Computed values

r2SCAN+D3 predicts that body-centered cubic K has an effective isotropic shear modulus μ of 1.34 GPa, an orientation-averaged Young's modulus of 3.58 GPa, an effective isotropic Poisson ratio of 0.336, a single-crystal elastic constant C11 of 4.2 GPa, a single-crystal elastic constant C12 of 3.3 GPa and a single-crystal elastic constant C13 of 3.3 GPa. In experiments on K (Im-3m), the shear modulus is 1.3 GPa (bcc), the Young's modulus is 3.53 GPa (bcc, 90 K), the Poisson's ratio is 0.35 (bcc), the C11 is 3.71 GPa (single crystal, 298 K) and the C12 is 3.1 GPa (300 K).

r2SCAN with independent particles and HSE06's gap, where absorption reaches 1 per μm predicts that Cu3PS4 (Pmn2_1) (r2SCAN-optimized structure) (remark: by direct transitions alone, 0.17 eV above the indirect gap) has a computed E_g^opt of 2.41 eV.

RPBE predicts that gupeiite (Fe3Si) has a unit-cell edge length a of 5.647 angstrom. Experiment gives it a = 5.67 Å (gupeiite).

HSE06 gives zinc-blende AlP (F-43m) (on the r2SCAN structure) a computed band gap of 2.29 eV. As measured, it has a band gap of 2.4 eV (300 K).

PBE predicts that USi3 (Pm-3m) has a spin moment of uranium of 0.00 μ_B.

r2SCAN+rVV10 gives GdPt (Pnma) a net magnetic moment μ of 3.65 μ_B/atom. Experiment gives it a saturation moment per atom of 3.35 μB (polycrystal, 4.2 K, spontaneous magnetization).

PET-OMATPES (a learned potential that was trained on r2SCAN), at its own relaxed structure and not DFT's gives AgZr2 (I4/mmm) a mean atomic volume of 21.3 Å³ per atom. Experiment gives it a volume of 21.08 Å³/atom (diffraction).

RPBE gives In3Gd (Pm-3m) a unit-cell edge length a of 4.737 angstrom. Experimentally, it has a = 4.61 Å (AuCu3 type, X-ray diffraction).

r2SCAN0 gives Au2Sc (I4/mmm) a ΔE_f of -0.89 eV/atom. In the lab, Au2Sc (I4/mmm) shows a formation enthalpy of -250.2 kJ/mol (high-temperature direct synthesis calorimetry).

vdW-DF-cx gives LaTi2Al20 (Fd-3m) a ΔE_f of -0.26 eV/atom.

HSE06 gives CuTm2BaO5 (Pnma) (lattice parameters and atomic positions from r2SCAN+rVV10) (remark: on the structure from r²SCAN+rVV10) an ε_∞ of 4.20.

G0W0@r2SCAN, plus r2SCAN's shift by spin-orbit coupling gives TaCaO2N (Pmc2_1) (r2SCAN-optimized structure) a computed band gap of 2.87 eV. As measured, TaCaO2N (alloy, Pnma) has a band gap of 2.44 eV.

G0W0@HSE06 predicts that spinel CdCr2S4 (Fd-3m) (on the r2SCAN structure) has a computed smallest direct band-gap energy E_g,dir of 2.61 eV.

LDA gives PbCu2O2 (C2/c) a ΔE_f of -0.83 eV/atom.

r2SCANh predicts that CdSiP2 chalcopyrite (remark: without LO-TO splitting) has an ω_max(Γ) of 486 1/cm.

HISS predicts that EuGa2Se4 (Fddd) (on the r2SCAN+rVV10 structure) has a computed band gap of 2.70 eV.

HSE06 predicts that sphene (TiCaSiO5) (C2/c) has an effective isotropic shear modulus μ of 79.0 GPa, an orientation-averaged Young's modulus of 198 GPa, an effective isotropic Poisson ratio of 0.256, a single-crystal elastic constant C11 of 197 GPa, a single-crystal elastic constant C12 of 80.9 GPa and a single-crystal elastic constant C13 of 65.6 GPa.

B3LYP gives CoSb2O6 (P42/mnm) a θ_D of 575 K.

PBEsol gives Ag8SnSe6 (Pmn21) (remark: it relaxed far from the starting structure) a unit-cell edge length a of 7.981 angstrom, a b-axis lattice constant of 7.674 angstrom and a unit cell dimension c of 10.862 angstrom. Experiment gives it a = 11.07 Å (β', 298 K, on the paper's own axes).

rev-vdW-DF2 predicts that tetragonal ADA (NH6AsO4) has a mean atomic volume of 9.4 Å³ per atom. Experiment gives it a volume of 9.53 Å³/atom (diffraction).

r2SCAN+D4 gives FeGe(OH)6 (P1) (remark: in the model cell's axes, which needn't be the real crystal's) a single-crystal elastic constant C11 of 170 GPa, a single-crystal elastic constant C12 of 41.3 GPa, a single-crystal elastic constant C13 of 45.2 GPa, a single-crystal elastic constant C33 of 186 GPa, a single-crystal elastic constant C44 of 39.6 GPa and a single-crystal elastic constant C66 of 42.7 GPa.

rev-vdW-DF2 predicts that RuB2-type OsB2 has a ΔE_f of -0.20 eV/atom.

BEEF-vdW predicts that Pb5Ge3O11 (P3) has a ΔE_f of -1.45 eV/atom.

PBE+D3 predicts that LuPrSe3 (Cmcm) has a ΔE_f of -1.90 eV/atom.